Calculated properties

Task: estimate the vdW-DF2 result for NaKAsH [P3m1].
Answer: mean atomic volume 26.2 Å³/atom

Q: What does WC give for Ga$_{3}$BN$_{3}$P [P3m1]?
A: The calculated bandgap energy is 0.33 eV.

Q: What does HSE give for CdAu$_{2}$SiSeS$_{2}$Te [Cm]?
A: The ΔE$_{f}$ is -0.30 eV atom⁻¹.

Q: What does r²SCAN give for AlGa$_{4}$P$_{5}$ [Imm2] (remark: without LO-TO splitting)?
A: The ω$_{max}$(Γ) is 445 1/cm.

Q: What does PBEsol+DMFT give for Cr2N [P63/mmc]?
A: The largest long-lived d-shell local moment in the paramagnetic state is 0.317 Bohr magnetons, the instantaneous d-shell moment (maximum over sites) is 1.961 Bohr magnetons and the mass enhancement factor is 1.398.

Task: estimate the r²SCAN result for Pt$_{2}$TaAg [Pmm2].
Answer: room-temperature resistivity 17.4 μΩ cm

Q: What does HSE give for Ru$_{2}$HfSb [P4/mmm]?
A: The calculated bandgap energy is 0.00 eV.

Q: What does MACE-MPA-0 (machine-learned potential) give for VCa$_{5}$O$_{6}$ [C2/m] (uniaxial strain ε = +2% along [010]) (remark: not the ground state)?
A: The energy relative to the unstrained structure is 2.986 meV/atom and the longitudinal stress in uniaxial tension (+) or compression (−) is 3.544 GPa.

Task: estimate the r²SCAN result for K2IBr3 [C2/m].
Answer: ΔE$_{f}$ -1.47 eV atom⁻¹

Task: estimate the GGA-PBEsol result for Y2B3C [Imm2].
Answer: N(E) within ~0.4 eV of E$_{F}$ 0.230 states/eV per atom and highest zone-center phonon frequency of the computed cell 789.6 1/cm

Task: estimate the GGA-PBEsol result for Zn$_{7}$CaO$_{8}$ [P3m1] (remark: doubtful).
Answer: average ε$_{∞}$ 4.830 and static refractive index n(0) averaged over directions 2.198

Task: estimate the rev-vdW-DF2 result for Au2Al2SSe3 [C2].
Answer: mean atomic volume 23.1 Å³/atom

Task: estimate the rSCAN result for half-Heusler IrTaGe (in the TaIrSi lattice).
Answer: calculated lowest direct band-gap energy E$_{dir}$ 1.952 eV

Task: estimate the AM05 result for FeMnCa$_{4}$N$_{4}$ [Cm] (remark: not the ground state; doubtful: it includes the strain energy of another functional's geometry).
Answer: energy relative to the composition-weighted average of Ca$_{2}$FeN$_{2}$ and Ca$_{2}$MnN$_{2}$ in their C2/m forms -0.712 meV/atom

Task: estimate the SevenNet-l3i5 (machine-learned potential) result for BiLa$_{2}$O$_{2}$ [I4/mmm] ((001) biaxial strain, ε = +0.8%).
Answer: mean atomic volume 24.1 Å³/atom

Q: What does r2SCAN+SOC give for AgAuPdSr [I$\bar{4}$m2]?
A: The N(E) within ~0.2 eV of E$_{F}$ is 0.252 states/eV per atom and the Fermi velocity averaged over the Fermi surface is 8.537 10⁵ m/s.

Task: estimate the r²SCAN result for HfCdO$_{3}$ [R$\bar{3}$] ((10$\bar{1}$0) biaxial strain, ε = +2.4%).
Answer: min. optical phonon freq. at Γ (imag. as negative) 96.02 1/cm

Task: estimate the GGA-PBEsol result for CuAuBa$_{2}$ [R3m] (uniaxial strain ε = -2.4% along [1$\bar{1}$00]) (remark: without LO-TO splitting).
Answer: ω$_{max}$(Γ) 157 1/cm

Task: estimate the PBEsol+D3(BJ) result for Al$_{2}$GaP$_{2}$As [I$\bar{4}$m2].
Answer: K$_{0}$ 87 GPa

Task: estimate the r²SCAN result for Sc4TiVPt6 [C2/m].
Answer: min. optical phonon freq. at Γ (imag. as negative) -30.54 1/cm

Task: estimate the r²SCAN result for SnNaKF$_{6}$ [P312].
Answer: density ρ 3.153 g/cm³, mean distance to the closest neighbouring atom 2.089 Å, cell parameter a 5.753 Å and ⟨d⟩ from the Sn site to its 6 NNs 1.977 Å

Q: What does HSE give for NiAs-type AlAs [P63/mmc] (+1.2% biaxial strain in the (0001) plane)?
A: The N(E) within ~0.2 eV of E$_{F}$ is 0.128 states/eV per atom, the energy relative to the unstrained structure is 2.533 meV/atom and the mean in-plane normal stress in the tension-positive convention is 2.035 GPa.

Q: What does HSE give for monoclinic MoZnO$_{4}$?
A: The min. optical phonon freq. at Γ (imag. as negative) is 81.07 1/cm.

Q: What does SCAN give for MgLaGa2 [P4/mmm]?
A: The ΔE$_{f}$ is -0.44 eV atom⁻¹.

Q: What does evGW@r2SCAN give for VTl$_{3}$O$_{4}$ [Imm2] (remark: doubtful: the step to a band edge, which was taken from another method's bands, may not hold here)?
A: The calculated bandgap energy is 3.89 eV.

Task: estimate the GGA-PBEsol result for Ca4AsSbO [I4mm].
Answer: Debye temperature Θ$_{D}$ from the average sound velocity 361.1 K

Task: estimate the HSE result for ZnCdMgO$_{3}$ [P2$_{1}$/m].
Answer: calculated bandgap energy 2.58 eV

Q: What does r²SCAN give for Zr$_{2}$N$_{2}$S [P$\bar{3}$m1] (uniaxial strain ε = -2.4% along [0001])?
A: The mean atomic volume is 14.4 Å³/atom.
Experimentally, unstrained Zr2N2S (P-3m1) has a volume of 14.43 Å³/atom (diffraction).

Q: What does DD-RSH-CAM give for RuLiF$_{6}$ [P312] ((0001) biaxial strain, ε = -1.2%)?
A: The magnetic moment is 0.38 Bohr magnetons per atom.

Task: estimate the GGA-PBEsol result for Y2Mn4Sn3Si [Amm2] (remark: not the ground state).
Answer: magnetic moment 0.82 Bohr magnetons per atom

Q: What does HSE give for Fe4RuIrAl6 [I4/mmm]?
A: The calculated bandgap energy is 0.00 eV.

Q: What does MS-B86bl give for InGa2AlAs4 [I-4]?
A: The ΔE$_{f}$ is -0.36 eV atom⁻¹.